{"formula": "Zn7S4Se3", "sg": "R3m", "case": "R3m order with 29% unlike pairs", "xc": "Stillinger-Weber (force field)", "mean atomic volume [A^3/atom]": 21.1}
{"formula": "MgZnSe2", "sg": "R3m", "xc": "revPBE", "harmonic mean of the directional hole effective masses [m₀]": 0.382}
{"formula": "VHfS2Se2", "case": "sheet, +1% biaxial strain in its plane", "xc": "DFT (PBEsol)", "DOS within ~0.2 eV of E_F [states/eV per atom]": 0.542, "spin polarization near E_F [%]": 86.81, "largest single-site spin moment (m_max) [μ_B]": 1.114}
{"formula": "In2BAsSb2", "sg": "Pm", "xc": "r2SCAN meta-GGA", "mean atomic volume [A^3/atom]": 26.9}
{"formula": "LaLuO3", "sg": "P3m1", "xc": "RPBE", "harmonic mean of the directional hole effective masses [m₀]": 1.157}
{"formula": "Sb2AsPO10", "sg": "C2", "case": "-1.5% uniaxial strain along [001]", "xc": "HSE06@PBE", "computed band gap [eV]": 3.97}
{"formula": "Pt4GeSi", "sg": "Pmc21", "xc": "SevenNet-l3i5 (machine-learned potential)", "lowest zone-center optical phonon frequency (negative if imaginary) [cm⁻¹]": 27.52}
{"formula": "Ga2AlPAs2", "sg": "P3m1", "xc": "PBE+SOC", "computed direct gap E_g,dir [eV]": 1.053}
{"formula": "RuRh3Co2", "sg": "C2/m", "case": "biaxial ε_∥ = +1.2%, (001) plane", "xc": "DFT (PBEsol)", "lattice parameter a [Å]": 4.594, "b lattice parameter [Å]": 7.927, "c [Å]": 4.462, "mass per unit volume [g cm⁻³]": 11.47, "average distance from each atom to its closest neighbor [Å]": 2.583, "shortest Ru nearest-neighbour distance [Å]": 2.573}
{"formula": "BaCaNb2O6", "sg": "P4/mmm", "case": "pressure: 10 GPa", "xc": "r2SCAN meta-GGA", "computed band gap [eV]": 0.00}
{"formula": "VPtSe4", "sg": "P-3m1", "case": "constrained to the SnPtSe4 lattice", "xc": "PBE+D3(BJ)", "DOS within ~0.2 eV of E_F [states/eV per atom]": 0.596, "spin polarization near E_F [%]": 78.66, "largest single-site spin moment (m_max) [μ_B]": 1.481}
{"formula": "zinc-blende CdSe", "case": "(111)-plane biaxial strain: +1.5%, cell clamped out of plane", "measured": "unstrained CdSe (zincblende, F-43m): band gap = 1.7 eV (300 K)", "xc": "PBEsol0", "computed direct gap E_g,dir [eV]": 1.679}
{"formula": "Cs4ZnCl6", "sg": "Im-3m", "xc": "PET-OMat-S (machine-learned potential)", "mean atomic volume [A^3/atom]": 43.4}
{"formula": "In4GaAlP6", "sg": "Cm", "case": "uniaxial strain ε = -3% along [100]", "xc": "DFT (PBE)", "remark": "doubtful: the cell isn't fully relaxed", "computed direct gap E_g,dir [eV]": 0.860}
{"formula": "monoclinic Cr3Se4", "case": "under uniaxial strain of +2% in the [010] direction, other dimensions fixed", "measured": "unstrained Cr3Se4 (C2/m): ordered moment = 4 μB (for Cr, 4.2 K, Cr I site)", "xc": "DFT-LDA", "DOS within ~0.2 eV of E_F [states/eV per atom]": 0.410, "spin polarization near E_F [%]": 27.34, "largest single-site spin moment (m_max) [μ_B]": 3.446, "strain-induced change in total energy [meV per atom]": 2.671, "applied uniaxial stress (σ > 0 for tension) [GPa]": 2.414}
{"formula": "Nb4RuAlC2", "sg": "P-3m1", "xc": "LAK", "DOS within ~0.4 eV of E_F [states/eV per atom]": 0.463}
{"formula": "MoReS3Se", "sg": "Pmm2", "case": "biaxial ε_∥ = -0.8%, (010) plane", "xc": "rev-vdW-DF2", "mean atomic volume [A^3/atom]": 18.0}
{"formula": "Hf2ZrNbO8", "sg": "Cmmm", "xc": "DFT (PBEsol)", "remark": "doubtful", "DOS within ~0.4 eV of E_F [states/eV per atom]": 0.340}
{"formula": "brookite (TiO2)", "case": "biaxial ε_∥ = -0.8%, (010) plane", "measured": "unstrained TiO2 (Pbca): volume = 10.72 Å³/atom (diffraction)", "xc": "MACE-MPA-0+D3(BJ) (machine-learned potential)", "mean atomic volume [A^3/atom]": 10.8}
{"formula": "Li3Bi2PS6", "sg": "P-3m1", "xc": "DFT-LDA", "electron effective mass [m₀]": 0.24}
{"formula": "Ca3BiNbO7", "sg": "I4mm", "xc": "DFT (PBE)", "mass per unit volume [g cm⁻³]": 4.267, "average distance from each atom to its closest neighbor [Å]": 2.106, "lattice parameter a [Å]": 3.877, "c [Å]": 27.66, "mean Nb-site bond distance (CN = 6) [Å]": 1.963}
{"formula": "K5AuCSe", "sg": "R3m", "xc": "DFT (PBE)", "remark": "doubtful", "c [Å]": 38.14}
{"formula": "VMoO5", "sg": "Amm2", "measured": "VMoO5 (P4/n): ordered moment = 0.41 μB (for V, 2 K, neutron powder diffraction)", "xc": "DFT (PBEsol)", "DOS within ~0.2 eV of E_F [states/eV per atom]": 0.367, "spin polarization near E_F [%]": 57.68, "largest single-site spin moment (m_max) [μ_B]": 0.480}
{"formula": "Ba3SrO2I4", "sg": "Cm", "xc": "MACE-MPA-0 (machine-learned potential)", "mean atomic volume [A^3/atom]": 36.2}